At the r2SCAN+rVV10 level, LaYBi [P4/nmm] (remark: metallic, and in good metals electrons carry most of the heat) shows a bulk modulus divided by modulus of rigidity of 1.97, a v_l of 3.55 km/s, a v_t of 1.95 km/s, a Debye sound velocity v_D of 2.18 km/s, a Debye temperature of 203 K and a theoretical minimum κ_L of 0.41 W m⁻¹ K⁻¹.
According to DFT-r2SCAN, RhGeSbO6 [P-31c, No. 163] has a bulk modulus divided by modulus of rigidity of 1.80, a v_l of 7.33 km/s, a v_t of 4.14 km/s, a Debye sound velocity v_D of 4.61 km/s, a Debye temperature of 627 K and a theoretical minimum κ_L of 1.8 W m⁻¹ K⁻¹.
According to DFT-r2SCAN, HfZrTiIr [Imm2] (remark: metallic, and in good metals electrons carry most of the heat) has a bulk modulus divided by modulus of rigidity of 2.29, a v_l of 4.42 km/s, a v_t of 2.32 km/s, a Debye sound velocity v_D of 2.59 km/s, a Debye temperature of 293 K and a theoretical minimum κ_L of 0.72 W m⁻¹ K⁻¹.
According to DFT-r2SCAN, ZnFe8 [I4/mmm, No. 139] (remark: metallic, and in good metals electrons carry most of the heat) has a bulk modulus divided by modulus of rigidity of 2.95, a v_l of 5.47 km/s, a v_t of 2.64 km/s, a Debye sound velocity v_D of 2.97 km/s, a Debye temperature of 387 K and a theoretical minimum κ_L of 1.1 W m⁻¹ K⁻¹.
At the DFT-r2SCAN level, UPb2CaO6 [P21/c, No. 14] shows a bulk modulus divided by modulus of rigidity of 1.49, a v_l of 3.49 km/s, a v_t of 2.08 km/s, a Debye sound velocity v_D of 2.30 km/s, a Debye temperature of 273 K and a theoretical minimum κ_L of 0.68 W m⁻¹ K⁻¹.
According to DFT-r2SCAN, Sc2ZrAl3 [Imma] (remark: metallic, and in good metals electrons carry most of the heat) has a bulk modulus divided by modulus of rigidity of 1.66, a v_l of 6.57 km/s, a v_t of 3.80 km/s, a Debye sound velocity v_D of 4.21 km/s, a Debye temperature of 468 K and a theoretical minimum κ_L of 1.1 W m⁻¹ K⁻¹.
At the DFT-r2SCAN level, Sc5Y [Cm, No. 8] (remark: metallic, and in good metals electrons carry most of the heat) shows a bulk modulus divided by modulus of rigidity of 1.56, a v_l of 5.47 km/s, a v_t of 3.22 km/s, a Debye sound velocity v_D of 3.57 km/s, a Debye temperature of 357 K and a theoretical minimum κ_L of 0.75 W m⁻¹ K⁻¹.
At the r2SCAN+rVV10 level, MoCrSe4 [P-6m2, No. 187] (remark: metallic, and in good metals electrons carry most of the heat) shows a bulk modulus divided by modulus of rigidity of 1.88, a v_l of 3.42 km/s, a v_t of 1.91 km/s, a Debye sound velocity v_D of 2.13 km/s, a Debye temperature of 231 K and a theoretical minimum κ_L of 0.54 W m⁻¹ K⁻¹.
According to r2SCAN+U, CaLaMnFeO6 [Pc] has a bulk modulus divided by modulus of rigidity of 1.95, a v_l of 7.44 km/s, a v_t of 4.10 km/s, a Debye sound velocity v_D of 4.57 km/s, a Debye temperature of 607 K and a theoretical minimum κ_L of 1.7 W m⁻¹ K⁻¹.
At the DFT-r2SCAN level, CrGaSe3 [Pnma, No. 62] shows a bulk modulus divided by modulus of rigidity of 1.70, a v_l of 3.60 km/s, a v_t of 2.07 km/s, a Debye sound velocity v_D of 2.29 km/s, a Debye temperature of 236 K and a theoretical minimum κ_L of 0.51 W m⁻¹ K⁻¹.
According to DFT-r2SCAN, Ga4Ca3Ge2 [C2/m, No. 12] (remark: metallic, and in good metals electrons carry most of the heat) has a bulk modulus divided by modulus of rigidity of 1.30, a v_l of 5.00 km/s, a v_t of 3.08 km/s, a Debye sound velocity v_D of 3.40 km/s, a Debye temperature of 359 K and a theoretical minimum κ_L of 0.78 W m⁻¹ K⁻¹.
According to DFT-r2SCAN, Al4Rh2LaSr [Amm2, No. 38] (remark: metallic, and in good metals electrons carry most of the heat) has a bulk modulus divided by modulus of rigidity of 1.86, a v_l of 4.77 km/s, a v_t of 2.67 km/s, a Debye sound velocity v_D of 2.97 km/s, a Debye temperature of 320 K and a theoretical minimum κ_L of 0.73 W m⁻¹ K⁻¹.
At the r2SCAN+rVV10 level, C5H12Br3Cu2N [P-1, No. 2] shows a bulk modulus divided by modulus of rigidity of 2.47, a v_l of 2.87 km/s, a v_t of 1.47 km/s, a Debye sound velocity v_D of 1.65 km/s, a Debye temperature of 220 K and a theoretical minimum κ_L of 0.65 W m⁻¹ K⁻¹.
At the DFT-r2SCAN level, SrIrGa2 [P63/mmc] (remark: metallic, and in good metals electrons carry most of the heat) shows a bulk modulus divided by modulus of rigidity of 2.22, a v_l of 3.94 km/s, a v_t of 2.09 km/s, a Debye sound velocity v_D of 2.34 km/s, a Debye temperature of 249 K and a theoretical minimum κ_L of 0.58 W m⁻¹ K⁻¹.
At the DFT-r2SCAN level, CrWB [Pnma, No. 62] (remark: metallic, and in good metals electrons carry most of the heat) shows a bulk modulus divided by modulus of rigidity of 1.72, a v_l of 6.83 km/s, a v_t of 3.90 km/s, a Debye sound velocity v_D of 4.34 km/s, a Debye temperature of 587 K and a theoretical minimum κ_L of 1.7 W m⁻¹ K⁻¹.
At the DFT-r2SCAN level, In3Ba7O2 [Cmmm, No. 65] (remark: metallic, and in good metals electrons carry most of the heat) shows a bulk modulus divided by modulus of rigidity of 1.88, a v_l of 3.19 km/s, a v_t of 1.78 km/s, a Debye sound velocity v_D of 1.98 km/s, a Debye temperature of 183 K and a theoretical minimum κ_L of 0.36 W m⁻¹ K⁻¹.
At the DFT-r2SCAN level, Pd4La3Si2 [C2/m, No. 12] (remark: metallic, and in good metals electrons carry most of the heat) shows a bulk modulus divided by modulus of rigidity of 4.19, a v_l of 4.06 km/s, a v_t of 1.73 km/s, a Debye sound velocity v_D of 1.95 km/s, a Debye temperature of 206 K and a theoretical minimum κ_L of 0.52 W m⁻¹ K⁻¹.
At the DFT-r2SCAN level, Zn3Au2Sr2 [C2/m, No. 12] (remark: metallic, and in good metals electrons carry most of the heat) shows a bulk modulus divided by modulus of rigidity of 2.47, a v_l of 3.27 km/s, a v_t of 1.68 km/s, a Debye sound velocity v_D of 1.88 km/s, a Debye temperature of 197 K and a theoretical minimum κ_L of 0.46 W m⁻¹ K⁻¹.
According to DFT-r2SCAN, D019 AlLa3 (remark: metallic, and in good metals electrons carry most of the heat) has a bulk modulus divided by modulus of rigidity of 1.92, a v_l of 3.32 km/s, a v_t of 1.84 km/s, a Debye sound velocity v_D of 2.05 km/s, a Debye temperature of 195 K and a theoretical minimum κ_L of 0.40 W m⁻¹ K⁻¹. In experiments on AlLa3 (Pm-3m), the Debye temperature is 160 K (single crystal, calorimetric, T^3 term of the low-temperature heat capacity in 5 T).
According to DFT-r2SCAN, Ga2Ir3Sr [P6/mmm, No. 191] (remark: metallic, and in good metals electrons carry most of the heat) has a bulk modulus divided by modulus of rigidity of 2.00, a v_l of 4.69 km/s, a v_t of 2.57 km/s, a Debye sound velocity v_D of 2.87 km/s, a Debye temperature of 327 K and a theoretical minimum κ_L of 0.80 W m⁻¹ K⁻¹.
At the DFT-r2SCAN level, MgS [R3m, No. 160] shows a bulk modulus divided by modulus of rigidity of 2.83, a v_l of 6.54 km/s, a v_t of 3.20 km/s, a Debye sound velocity v_D of 3.60 km/s, a Debye temperature of 379 K and a theoretical minimum κ_L of 0.90 W m⁻¹ K⁻¹.
At the DFT-r2SCAN level, NiSr2N2 [I4/mmm, No. 139] shows a bulk modulus divided by modulus of rigidity of 1.89, a v_l of 5.24 km/s, a v_t of 2.91 km/s, a Debye sound velocity v_D of 3.25 km/s, a Debye temperature of 368 K and a theoretical minimum κ_L of 0.89 W m⁻¹ K⁻¹.
At the DFT-r2SCAN level, Al7Pd2Y2La [R-3m, No. 166] (remark: metallic, and in good metals electrons carry most of the heat) shows a bulk modulus divided by modulus of rigidity of 1.50, a v_l of 5.96 km/s, a v_t of 3.54 km/s, a Debye sound velocity v_D of 3.92 km/s, a Debye temperature of 435 K and a theoretical minimum κ_L of 1.0 W m⁻¹ K⁻¹.
According to DFT-r2SCAN, La8Si5As [I-4, No. 82] (remark: metallic, and in good metals electrons carry most of the heat) has a bulk modulus divided by modulus of rigidity of 1.87, a v_l of 4.13 km/s, a v_t of 2.31 km/s, a Debye sound velocity v_D of 2.57 km/s, a Debye temperature of 249 K and a theoretical minimum κ_L of 0.52 W m⁻¹ K⁻¹.